LiNbO2 (P63/mmc), +1% biaxial strain in the (10-10) plane by HISS => computed smallest direct gap 2.630 eV, energy difference ΔE with respect to the unstrained lattice 2.202 meV atom⁻¹, mean in-plane stress σ<sub>∥</sub> (positive = tensile) 3.738 GPa
hexagonal Hf<sub>2</sub>GeN (P6<sub>3</sub>/mmc) by GGA-PBEsol => bulk elastic modulus 182 GPa
orthorhombic ScTi<sub>2</sub>Nb<sub>3</sub>Mo<sub>3</sub>Ga<sub>3</sub> (Cmm2) by PET-OMAD-S (machine-learned potential) => formation energy per atom -0.31 eV/atom
Zr2MoAu (Fm-3m), +2% biaxial strain in the (001) plane by PET-OMat-S (machine-learned potential) => energy difference ΔE with respect to the unstrained lattice 8.072 meV atom⁻¹, mean in-plane stress σ<sub>∥</sub> (positive = tensile) 3.393 GPa
NiAs-type AlAs, +1.2% (0001) biaxial strain by optB88-vdW => lowest zone-center optical phonon frequency (negative if imaginary) 114.5 cm^-1
rhombohedral SrCdSSe (R3m) by r2SCAN+D3(BJ)-ATM => lowest zone-center optical phonon frequency (negative if imaginary) 77.08 cm^-1, average high-frequency dielectric constant 5.993, n<sub>∞</sub> (orientational average) 2.448, refractive index difference n<sub>e</sub> − n<sub>o</sub> -0.074
orthorhombic Ca<sub>2</sub>AlSi<sub>3</sub> (Imm2) by r²SCAN => volume per atom 21.1 Å³ per atom
tetragonal GaAl<sub>4</sub>As<sub>5</sub> (I-4m2) by r²SCAN (remark: without LO-TO splitting) => top zone-centre optical mode 396 cm^-1
rhombohedral SnHfO<sub>3</sub> (R3m), -3% (0001) biaxial strain by GGA-PBEsol (remark: without LO-TO splitting) => top zone-centre optical mode 655 cm^-1
orthorhombic K<sub>3</sub>TaS<sub>2</sub>Se<sub>2</sub> (Fmm2) by PET-OMAD-S (machine-learned potential) => formation energy per atom -1.17 eV/atom
rock salt SrTe (Fm-3m) by RPA@r2SCAN => formation energy per atom -2.02 eV/atom
monoclinic Zn<sub>6</sub>Ta<sub>3</sub>VO<sub>16</sub> (Cm) by HSE => theoretical density 6.590 g/cm^3, mean nearest-neighbor separation 1.866 angstrom, cell parameter a 11.96 angstrom, b-axis length 6.193 angstrom, unit-cell edge length c 8.451 angstrom, lattice angle β of the conventional cell 90.51 °
tetragonal Gd<sub>2</sub>AsN (P4/mmm) by TASK => electronic density of states near the Fermi level (within about 0.2 eV) 0.035 states/eV per atom, near-E<sub>F</sub> spin polarization 98.09 %, maximum site-projected spin moment 6.796 μB
trigonal In<sub>2</sub>ZrF<sub>6</sub> (P-3m1) by r²SCAN => electron band mass 0.60 m0
Ag2O3 (Fdd2), -3% biaxial strain in the (100) plane, other dimensions held by HSE (remark: without LO-TO splitting) => top zone-centre optical mode 641 cm^-1
TiV2SiC4 (Pmm2) by GGA-PBEsol => volume per atom 11.3 Å³ per atom
monoclinic CdSnO<sub>3</sub> (P2<sub>1</sub>/m), -0.75% strain applied along the [010] axis by r²SCAN => computed smallest direct gap 1.397 eV; vs measured: unstrained CdSnO3 (Pnma): optical gap 3.0 eV (at an unstated temperature)
monoclinic Mg3AsBr3 (No. 6) by r²SCAN => volume per atom 31.1 Å³ per atom
tetragonal GaAl<sub>4</sub>P<sub>5</sub> (I-4m2) by r²SCAN => formation energy per atom -0.70 eV/atom
orthorhombic Bi<sub>2</sub>OSe<sub>2</sub> (Cmc2<sub>1</sub>) by PBEsol+D3(BJ) => hole effective mass (harmonic mean over directions) 0.667 m0
tetragonal SrLi<sub>2</sub>PtPb (I4mm) by r2SCAN+SOC => formation energy per atom -0.51 eV/atom
tetragonal NbTiSb (P4/nmm) by PET-MAD-S 1.6 (machine-learned potential) => C<sub>11</sub> 129.1 GPa, C<sub>12</sub> 136.1 GPa, C<sub>13</sub> 98.83 GPa, C<sub>33</sub> 231.3 GPa, C<sub>44</sub> -18.17 GPa
LaAgCdSb2 (P3m1) by PBEsol+D3(BJ) => computed smallest direct gap 0.489 eV
trigonal CaSWO<sub>6</sub> (P3) by GGA-PBEsol => bulk elastic modulus 56 GPa